DFT results

Calculations on MgZn2O3 in I4/mmm, no. 139 (at a pressure of 1.5 GPa) with GW (G₀W₀@r2SCAN) yield a calculated lowest direct bandgap of 4.718 eV. In the lab, MgZn2O3 (alloy, P63mc) shows a band gap of 3.99 eV (film, optical transmission).

Calculations on cubic perovskite CsMgCl3 in Pm-3m (at 2 GPa) with BLYP yield a calculated lowest direct bandgap of 4.275 eV. When CsMgCl3 (P63/mmc) at ambient pressure is measured, the band gap is 8.5 eV.

With HSEsol, we obtain for HgZn3Se2Te2 in R3m a calculated lowest direct bandgap of 0.436 eV.

Calculations on beta-cristobalite silica in I-42d, no. 122 (sheared by +2.4% between the [110] and [001] axes) with r2SCANh yield a calculated lowest direct bandgap of 7.409 eV. In the lab, unstrained SiO2 (P42/mnm) shows an optical gap of 8.75 eV (single crystal, 290 K, optical absorption threshold).